First-principles data

crystal  space group  system  method  remark  result  experiment
P2O5  C2/c  (10-1) surface  r2SCAN  -  E_surf 0.6 J m-2  -
ErPt2Ga  P63/mmc  (0001) surface  r2SCAN  -  E_surf 1.6 J m-2  -
wulfenite (lead molybdate)  -  -  r2SCAN  -  mass per unit volume 6.79 g/cm^3; decomposition energy (negative if stable) -87 meV atom⁻¹; atomisation energy per atom 5.28 eV atom⁻¹  density = 6.8 g/cm³ (wulfenite, specific gravity)
KSc₂B₂O₂  #166  -  r2SCAN+rVV10  -  G 104 GPa; E 249 GPa  -
CoMnSnF₆  #146  -  HSE06  -  max. atomic moment 4.20 μ_B; saturation magnetic polarisation Js 0.17 T; energy change from FM to the most stable non-FM ordering -31 meV per magnetic atom  -
ThMgAl44Si14  P4/m  -  r2SCAN  -  mass per unit volume 3.19 g/cm^3; decomposition energy (negative if stable) 178 meV atom⁻¹; atomisation energy per atom 3.71 eV atom⁻¹; density of states at the Fermi energy 0.39 per eV per atom  -
B1 aluminum nitride  -  -  r2SCAN  -  mass per unit volume 4.14 g/cm^3; decomposition energy (negative if stable) 169 meV atom⁻¹; atomisation energy per atom 5.65 eV atom⁻¹  AlN (wurtzite, P63mc): density = 3.25 g/cm³ (300 K), cohesive energy = 5.83 eV per atom
Sr₃Pd₂O₅  #71  -  r2SCAN  -  formation energy from the elements -2.1 eV atom⁻¹  -
Ca6Lu4CoNi15GaSi3  P-1  -  r2SCAN  -  V/N 15 Å³/atom  -
hcp ruthenium  -  -  r2SCAN  -  mass per unit volume 12.44 g/cm^3; decomposition energy (negative if stable) 1 meV atom⁻¹; atomisation energy per atom 6.30 eV atom⁻¹; density of states at the Fermi energy 0.77 per eV per atom  density = 12.2 g/cm³ (at STP), cohesive energy = 6.94 eV per atom (298 K)
KLiTlGaF₆(1 1 0) slab  #216  -  r2SCAN  -  E_surf 0.4 J m-2  -
KCoO₂  #129  -  r2SCAN  the magnetic order is undecided  net magnetic moment μ 0.0 μB/atom  -
Cr₂RhO₆(3 9 1) slab  #65  -  r2SCAN  -  E_surf 1.3 J m-2  -
Hf2Co2SbAs  I-42d  -  r2SCAN  -  V/N 17 Å³/atom  -
PbIn₄Te₃  #140  -  r2SCAN+rVV10  -  mass per unit volume 7.13 g/cm^3; decomposition energy (negative if stable) 71 meV atom⁻¹; atomisation energy per atom 2.92 eV atom⁻¹; density of states at the Fermi energy 0.06 per eV per atom  -
Mg₃Ni₅Pt  #182  neutral Mg monovacancy, Mg-rich limit  r2SCAN  -  formation enthalpy 2.3 eV  -
NbV27S48  C2/m  -  r2SCAN  -  calculated band gap 0.0 eV  -
Zn3MoN4  Pnma  -  HSE06  -  formation energy from the elements -0.2 eV atom⁻¹  -
MgTiO2  R-3m  -  HSE06  -  net magnetic moment μ 0.0 μB/atom  -
LuGaAs₂  #156  -  HSE06 with spin-orbit coupling  -  calculated band gap 0.5 eV  -
KCuThS3  Cmcm  -  r2SCAN  -  bulk modulus B 35 GPa  -
Cs₈Hf₂Zr₂Ti₁₁GeO₃₅Te  #1  gap: G0W0  G0W0@r2SCAN  -  calculated G0W0 direct quasiparticle gap 4.55 eV  -
MgO₂ (magnesium peroxide)  #205  -  HSE06  -  calculated Eg^dir 6.51 eV  MgO2 (Pa-3): optical gap = 4.41 eV (nanostructure, UV-Vis absorption)
Sc₄TeSe₂  #63  -  r2SCAN+rVV10  -  formation energy from the elements -1.4 eV atom⁻¹  -